Computed values

formula & space group & case & experiment & functional & remark & result \\
\hline
tetragonal ZnCdMg2O4 & P-4m2, No. 115 & - & - & PET-OMat-S+D3(BJ) (machine-learned potential) & - & shear modulus (Hill average) 35.13 GPa; Young's modulus (Hill average) 95.77 GPa; elastic constant C11 183.5 GPa; elastic constant C12 61.75 GPa; elastic constant C13 105.5 GPa; elastic constant C33 137.8 GPa \\
θ-MnN & I4/mmm & +2.4% biaxial strain in the (001) plane, other dimensions held & unstrained MnN (theta-MnN, tetragonally distorted NaCl type, I4/mmm): ordered moment = 3.3 μB (for Mn, 300 K, neutron powder diffraction) & rev-vdW-DF2+SOC & - & density of states within about 0.4 eV of the Fermi level 0.446 states/eV per atom; largest spin moment on one atom 3.239 μB; largest orbital moment on one atom, in size 0.004 μB \\
Ti5Ag3 & P-4m2 & - & - & PET-OMat-S (machine-learned potential) & - & volume 17.1 Å³ per atom \\
tetragonal CaCs2H2F2 & I4/mmm, No. 139 & - & - & BEEF-vdW & - & lowest optical phonon at the zone centre (negative if imaginary) 47.97 cm⁻¹ \\
Sr2AuSb & Amm2 & - & - & DFT-LDA & - & bulk modulus 50 GPa \\
Ta2Ni & Fmmm & - & - & PET-OMat-S (machine-learned potential) & - & formation energy -0.12 eV per atom \\
orthorhombic S & C2221, No. 20 & - & S (orthorhombic S8, Fddd): highest zone-centre phonon = 470 cm⁻¹ (powder, Raman) & PET-MAD-S 1.6+D3(BJ) (machine-learned potential) & without LO-TO splitting & highest zone-center phonon frequency 543 cm⁻¹ \\
Pt5In & P-62m & - & - & HSEsol & - & volume 15.5 Å³ per atom \\
rhombohedral ordered InP0.2Sb0.8 & R3m, No. 160 & - & - & r²SCAN+SOC & - & volume 33.2 Å³ per atom \\
trigonal Ga3CuSc2 & P3m1, No. 156 & - & - & HSE06 hybrid DFT & without LO-TO splitting & highest zone-center phonon frequency 271 cm⁻¹ \\
monoclinic CrLi2OCl5 & Cm, No. 8 & - & - & PET-OMat-S (machine-learned potential) & - & lowest optical phonon at the zone centre (negative if imaginary) 40.92 cm⁻¹ \\
tetragonal PdAgMn4Nb6 & I4/mmm, No. 139 & - & - & BLYP & - & computed band gap 0.00 eV \\
Ca2AuAg & P4/mmm & - & - & OFR2 & - & density of states within about 0.2 eV of the Fermi level 0.697 states/eV per atom; mean Fermi velocity 6.186 10⁵ m/s \\
BaEu4Ca & P4/mmm & - & - & DFT (PBEsol) & without LO-TO splitting & highest zone-center phonon frequency 128 cm⁻¹ \\
LaCu2Al3 & P6/mmm & - & - & MACE-MPA-0 (machine-learned potential) & without LO-TO splitting & highest zone-center phonon frequency 340 cm⁻¹ \\
tetragonal Co3V2 & I4/mmm, No. 139 & - & - & AM05 & - & computed band gap 0.00 eV \\